## YAlN2 (R-3m)
PBE results
low-frequency dielectric constant: 36.9

## Mg<sub>2</sub>ZnO<sub>3</sub> (Pmmm), under 6 GPa
PBEsol results
low-frequency dielectric constant: 12.2

## HfSiO4 (Cmmm), at 1.5 GPa
PBEsol results
low-frequency dielectric constant: 21.3
experiment: HfSiO4 (I41/amd) at ambient pressure: static permittivity = 9.71 (powder, LCR meter at 1 MHz)

## wurtzite BeTe (P63mc)
PBEsol results
low-frequency dielectric constant: 8.4

## BaCl<sub>2</sub> (Pnma), -0.75% (100) biaxial strain
PBEsol results
low-frequency dielectric constant: 10.3
experiment: unstrained BaCl2 (Pnma): static permittivity = 9.81 (298 K)

## MgSiO3 (R3c)
PBE results
low-frequency dielectric constant: 14.0
experiment: MgSiO3 (enstatite, Pbca): static permittivity = 8.23

## CdCl2-type MgCl<sub>2</sub>, +2% (0001) biaxial strain
PBE+D3(BJ) results
low-frequency dielectric constant: 5.7

## Ba<sub>2</sub>HfZrO<sub>6</sub> (P4/mmm), -1.5% [110] uniaxial strain
PBEsol results
low-frequency dielectric constant: 52.8

## LiCuBr2 (P-4m2), -0.75% biaxial strain in the (001) plane
PBE+D3(BJ) results
low-frequency dielectric constant: 5.8

## wurtzite GeC, under 3 GPa
PBEsol results
low-frequency dielectric constant: 10.8

## AlSb (F-43m), +3% biaxial strain in the (111) plane
PBEsol results
remark: doubtful
low-frequency dielectric constant: 14.2
experiment: unstrained AlSb (F-43m): static permittivity = 12.04

## SnSSe (P-3m1), biaxially strained by -2.4% in the (0001) plane, cell otherwise fixed
PBE+D3(BJ) results
remark: doubtful
low-frequency dielectric constant: 17.8

## tetragonal SrHfO3 (I4/mcm), +2.25% uniaxial strain along [100]
PBE results
low-frequency dielectric constant: 49.5
experiment: unstrained SrHfO3 (Pnma): static permittivity = 19 (approximate value)

## pretulite (ScPO<sub>4</sub>), +1.5% [110] uniaxial strain
PBEsol results
low-frequency dielectric constant: 11.4

## YAlO<sub>3</sub> (Imma), uniaxially strained by +1.5% along [001], zero transverse strain
PBEsol results
low-frequency dielectric constant: 24.3
experiment: unstrained YAlO3 (Pnma): static permittivity = 15.7 (at 10 GHz)

## hexagonal La<sub>2</sub>O<sub>3</sub>, +1% (0001) biaxial strain
PBE results
remark: doubtful: the differences between the cells may be largely numerical noise or rounding
low-frequency dielectric constant: 33.6
experiment: unstrained La2O3 (P-3m1): static permittivity = 30 (approximate)

## WSeTe (P63mc), -2.25% biaxial strain in the (0001) plane
r2SCAN+D3(BJ)-ATM results
low-frequency dielectric constant: 13.6

## GaAl<sub>7</sub>As<sub>8</sub> (P-4m2)
PBEsol results
low-frequency dielectric constant: 12.0

## antifluorite Li<sub>2</sub>Se (Fm-3m), +1.5% (110) biaxial strain
PBE results
low-frequency dielectric constant: 8.5

## wurtzite MgTe
PBEsol results
low-frequency dielectric constant: 7.9
experiment: static permittivity = 6.1 (β, wurtzite)

## MgZnO<sub>2</sub> (R-3m)
PBEsol results
low-frequency dielectric constant: 16.2

## layered perovskite KLaTiO<sub>4</sub>, under 5 GPa
PBEsol results
low-frequency dielectric constant: 20.5

## cubic AlP
r2SCAN+D3(BJ)-ATM results
low-frequency dielectric constant: 9.4
experiment: static permittivity = 9.8 (compilation)

## YScGaN3 (P3m1), -3.6% biaxial strain in the (0001) plane
PBEsol results
low-frequency dielectric constant: 44.8